optB88-vdW gives orthorhombic Sn5CdSe6 (#25) a calculated E_g of 0.0 eV.
PBEsol gives PbGe (P63mc) a calculated E_g of 0.0 eV.
PBEsol gives rhombohedral ZrAl2SrO6 (#155) (16 GPa) a unit-cell parameter a of 5.141 angstrom, a cell length c of 12.34 angstrom, a crystallographic density D_x of 5.801 g/cm3, a nearest-neighbor distance averaged over all atoms of 1.910 angstrom, a minimum distance from O to its nearest neighbors of 1.815 angstrom and a distance from oxygen to the furthest atom in its first coordination sphere of 2.050 angstrom.
r²SCAN gives a two-dimensional crystal of hafnium disulfide (strained +1.5% along both in-plane axes) an ionisation energy of 6.9 eV.
AM05 predicts that rorisite (CaFCl) (P4/nmm) (+2.4% biaxial strain in the (100) plane) has a calculated E_g of 5.7 eV.
r2SCAN+rVV10 predicts that trigonal ScGeBi3Se7 (#156) has a calculated E_g of 0.9 eV.
PET-MAD-S 1.6 (machine-learned potential) predicts that rock-salt InSb (Fm-3m) (+0.5% uniaxial strain along [111]) (remark: without LO-TO splitting) has a highest Γ-point phonon frequency of 98 1/cm. In the lab, unstrained InSb (F-43m) shows a highest zone-centre phonon of 184.8 cm⁻¹.
PBEsol gives orthorhombic Hf2ScNaO6 (#25) (4.5 GPa) (remark: doubtful) a minimum distance from Hf to its nearest neighbors of 1.960 angstrom.
PET-OMat-S (machine-learned potential) predicts that monoclinic AgAuPt2 (#10) (-0.75% isotropic strain within the (001) plane) has a V/N of 16 Å³/atom.
PBEsol gives rhombohedral TaTiCSi (#160) a V/N of 13 Å³/atom.
PBE predicts that hexagonal ordered Ge0.5Si0.5O2 (#173) (-1.5% biaxial strain in (0001), no Poisson relaxation) has a direction-averaged hole mass m_h (harmonic mean) of 2.147 mₑ, an E(ε) − E(0) of 2.144 meV atom⁻¹ and a ⟨σ_∥⟩ (tension positive) of -1.263 GPa.
PBE gives HfZr2Ti2N5 (I4/mmm) an electronic DOS in a window of about ±0.2 eV centered on the Fermi energy of 0.414 states/eV per atom.